Computed values

## cubic Co3Si (Pm-3m), -0.75% biaxial strain in the (111) plane
TPSS results
net spin moment: 0.76 μB per atom

## rhombohedral Tl3SbS3 (R3m)
PBE0 results
calculated smallest direct gap: 2.672 eV

## VCoSb (F-43m), at 2.5 GPa
GGA-PBEsol results
mean density of states in a window of roughly ±0.2 eV centred on EF: 1.243 states/eV per atom
average band velocity magnitude at EF: 1.158 10⁵ m/s
DOS spin polarization near EF: 94.12 %
maximum local spin moment: 1.035 μ_B

## γ-Si3N4 (Fd-3m), +1.5% uniaxial strain along [111]
PET-OMat-S (machine-learned potential) results
average volume per atom: 8.5 Å^3/atom
observed: unstrained Si3N4 (P63/m): volume = 10.40 Å³/atom (295 K, diffraction)

## rhombohedral InGa4As2Sb3 (R3m), +1.5% uniaxial strain along [0001]
r²SCAN results
frequency of the lowest Γ-point optical mode (negative values denote imaginary frequencies): 34.66 cm⁻¹

## tetragonal Cs2AlH5 (P4/mmm)
GGA-PBEsol results
frequency of the lowest Γ-point optical mode (negative values denote imaginary frequencies): 54.20 cm⁻¹
one-third of the trace of the high-frequency dielectric tensor: 3.437
n_avg (long-wavelength limit, mean over directions): 1.854
Δn (ne − no): 0.146

## orthorhombic Sr3PbSe4 (Pmmm)
GGA-PBEsol results
frequency of the lowest Γ-point optical mode (negative values denote imaginary frequencies): 45.85 cm⁻¹
one-third of the trace of the high-frequency dielectric tensor: 7.339
n_avg (long-wavelength limit, mean over directions): 2.709

## Ca2SeH2 (P-3m1)
MACE-MPA-0 (machine-learned potential) results
frequency of the lowest Γ-point optical mode (negative values denote imaginary frequencies): 145.7 cm⁻¹

## rock-salt PbS, -1% biaxial strain in the (111) plane
r²SCAN results
average volume per atom: 26.4 Å^3/atom
observed: unstrained PbS (Fm-3m): volume = 25.98 Å³/atom (200 K, diffraction)

## orthorhombic Zr3MoSi2 (Fmm2)
PBEsol+DMFT results
largest lasting magnetic moment of any d shell in the paramagnetic regime: 0.129 μ_B
largest equal-time local magnetic moment of any d shell: 1.795 μ_B
QP mass enhancement: 1.043

## tetragonal HfTiAuCu (P4mm)
r²SCAN results
unit-cell edge length a: 3.295 Å
unit-cell edge length c: 6.158 Å
density ρ: 12.09 g/cm3
mean nearest-neighbour distance: 2.744 Å
average distance between Ti and its 14 nearest neighbours: 3.006 Å

## NbCrN (P4/nmm), -2% uniaxial strain along [001]
HSE results
average volume per atom: 10.7 Å^3/atom
observed: unstrained NbCrN (P4/nmm): volume = 11.36 Å³/atom (diffraction)

## Ca2CdZn2Te5 (I-4m2)
GGA-PBEsol results
remark: without LO-TO splitting
highest phonon wavenumber at q = 0 (without LO–TO splitting): 242 cm⁻¹

## cubic Cu3Ni (Pm-3m)
LDA results
mean density of states in a window of roughly ±0.2 eV centred on EF: 0.528 states/eV per atom
average band velocity magnitude at EF: 4.511 10⁵ m/s

## tetragonal Zn4SSe2Te (P4/mmm)
BEEF-vdW results
ΔHf: -0.35 eV atom⁻¹

## tetragonal Mg2Pt4Zn2B (I4/mmm)
LDA results
average volume per atom: 13.9 Å^3/atom